First-principles data

Within hybrid DFT (HSE06), magnesium tin oxide (MgSn3O7) (P-1, No. 2) is found to have a V/N of 12 Å^3/atom. Within DFT (r2SCAN), the Ti-Ni-Rh compound TiNiRh2 (Cmcm, No. 63) is found to have a V/N of 13 Å^3/atom. Within DFT (PBEsol), rubidium sodium dysprosium oxide (RbNaDy2O4) (P63/mmc, No. 194) is found to have a V/N of 15 Å^3/atom. YBi4Te2 (R-3m) was studied in r2SCAN+D4, where its V/N equals 35 Å^3/atom. Within DFT (r2SCAN), Ba2(SO4)2·H2O (P3121, No. 152) is found to have a V/N of 15 Å^3/atom. Zr2Hf2C2O2N (R-3m, No. 166) was studied in DFT (r2SCAN), where its V/N equals 12 Å^3/atom. Within DFT (r2SCAN), strontium platinum oxide (SrPtO3) (Pnma, No. 62) is found to have a V/N of 14 Å^3/atom. Within r2SCAN+U, Fe3Ca3SbSi2O14 (P321, No. 150) is found to have a V/N of 13 Å^3/atom. nickel osmium phosphide (Ni11OsP4) (P1, No. 1) was studied in DFT (r2SCAN), where its V/N equals 11 Å^3/atom. TmBa26O26N (Imm2, No. 44) was studied in r2SCAN0, where its V/N equals 21 Å^3/atom. K2InHF2S2 (C2221, No. 20) was studied in r2SCAN+rVV10, where its V/N equals 19 Å^3/atom. Be2Y2SiO7 (P21, No. 4) was studied in DFT (r2SCAN), where its V/N equals 11 Å^3/atom. In experiments on Be2Y2SiO7 (P-421m), the volume is 10.50 Å³/atom (diffraction). Within LAK, lanthanum bismuth oxide (LaBiO3) (C2/m, No. 12) is found to have a V/N of 19 Å^3/atom. Within r2SCAN+rVV10, normal spinel In2MgS4 is found to have a V/N of 22 Å^3/atom. When it is measured, the volume is 21.80 Å³/atom (diffraction). Within r2SCAN+rVV10, Ge9Se6S2 (R-3m, No. 166) (non-spin-polarized) is found to have a V/N of 24 Å^3/atom. Within r2SCAN+rVV10, barium zirconium titanium sulfide (Ba2ZrTiS6) (Pc, No. 7) is found to have a V/N of 24 Å^3/atom. SiO2 (P-1, No. 2) was studied in r2SCAN+rVV10, where its V/N equals 17 Å^3/atom. When SiO2 (P3221) is measured, the volume is 12.55 Å³/atom (diffraction). copper iron gallium oxide (Cu2FeGaO4) (P2/m, No. 10) was studied in DFT (r2SCAN), where its V/N equals 11 Å^3/atom. Within DFT (r2SCAN), the Mg-Pd-Zn compound MgPd2Zn (I4/mmm, No. 139) is found to have a V/N of 15 Å^3/atom. barium niobium arsenide (Ba2NbAs3) (Pnma, No. 62) was studied in r2SCAN+rVV10, where its V/N equals 31 Å^3/atom. Within DFT (r2SCAN), ruthenium boride (Ru14B9) (P63/mmc, No. 194) is found to have a V/N of 11 Å^3/atom. the Nd-Th-Pt compound Nd2ThPt2 (Pnnm, No. 58) was studied in DFT (r2SCAN), where its V/N equals 27 Å^3/atom. Ca9As2S6 (Pnma, No. 62) was studied in DFT (r2SCAN), where its V/N equals 25 Å^3/atom. Within DFT (r2SCAN), iridium zinc boride (Ir2Zn2B) (Immm, No. 71) is found to have a V/N of 13 Å^3/atom. In experiments on Ir2Zn2B (Cmcm), the volume is 12.73 Å³/atom (diffraction).